Calculated properties

Compound; Symmetry; Case; experiment; Theory; Remark; Result
KNaVF5; Cmcm; -; -; DFT-r2SCAN; -; largest spin moment on one atom 1.850 μB
NaFe3Ir4O12; #71; -; -; DFT-r2SCAN; -; largest spin moment on one atom 3.940 μB
Pb2CoV2O8; #11; -; -; PBE+U; -; largest spin moment on one atom 2.660 μB
Mn4InGaO7; #194; -; -; PBE+U; -; largest spin moment on one atom 4.570 μB
manganese selenide (MnSe); #26; -3% uniaxial strain along [100]; -; DFT (LDA); -; "largest spin moment on one atom 3.710 μB; energy relative to the unstrained cell 2.589 meV/atom; uniaxial stress, positive in tension -1.215 GPa"
Cs4Mn3CoF12; R-3m; -; -; PBE+U; -; largest spin moment on one atom 4.660 μB
layered perovskite potassium tetrafluoromanganate(II); -; +1% biaxial strain in the (001) plane; unstrained K2MnF4 (K2NiF4 type, I4/mmm): ordered moment 4.54 μB (single crystal, for Mn, 4.2 K, neutron scattering); DFT-HSE06; -; largest spin moment on one atom 4.208 μB
MgFe4Ag3O8; #12; -; -; DFT-r2SCAN; -; largest spin moment on one atom 4.060 μB
monoclinic Li2MnO3; -; -0.75% uniaxial strain along [100]; unstrained Li2MnO3 (C2/m): ordered moment 2.296 μB (single crystal, for Mn, 10 K, single-crystal neutron diffraction); DFT-PBEsol; not the ground state; "largest spin moment on one atom 2.409 μB; energy relative to the unstrained cell 0.391 meV/atom; uniaxial stress, positive in tension -2.064 GPa"
CaMnF4; #140; +2.4% biaxial strain in the (001) plane; -; DFT-PBEsol; -; largest spin moment on one atom 4.547 μB
Ag4MnO3; Ama2; -; -; PBE+U; -; largest spin moment on one atom 4.510 μB
Sr3MnNiO6; #15; -; -; PBE+U; -; largest spin moment on one atom 3.850 μB